First-principles data

| Compound | Space group | System | Theory | Calculated Eg [eV] | experimental value |
|---|---|---|---|---|---|
| rock salt BrK | No. 225 | - | DFT (PBE) | 4.3 | band gap 7.4 eV |
| Li2N2Zr | No. 164 | - | GW (G0W0 from PBEsol) | 2.6 | - |
| Hf2N3Ti | No. 139 | - | DFT (PBE) | 0.0 | - |
| Si5Sn | No. 119 | - | DFT (PBEsol) | 0.2 | - |
| rock-salt TiN | Fm-3m | - | DFT-LDA | 0.0 | band gap 0 eV (rock-salt (B1), a metal, no gap) |
| rutile SnO2 | P42/mnm | -1% uniaxial strain along [001] | HSE06@PBE | 2.8 | unstrained SnO2 (P42/mnm): band gap 3.6 eV (bulk) |
| bromargyrite (AgBr) | - | at a pressure of 8 GPa | GW (G0W0 from PBE) | 1.7 | AgBr (Fm-3m) at ambient pressure: band gap 2.68 eV (4.2 K, analysis of the indirect optical absorption edge) |
| wurtzite ILi | - | - | GW (G0W0 from PBE) | 6.4 | ILi (P63mc): optical gap 6.12 eV (film, exciton spectrum) |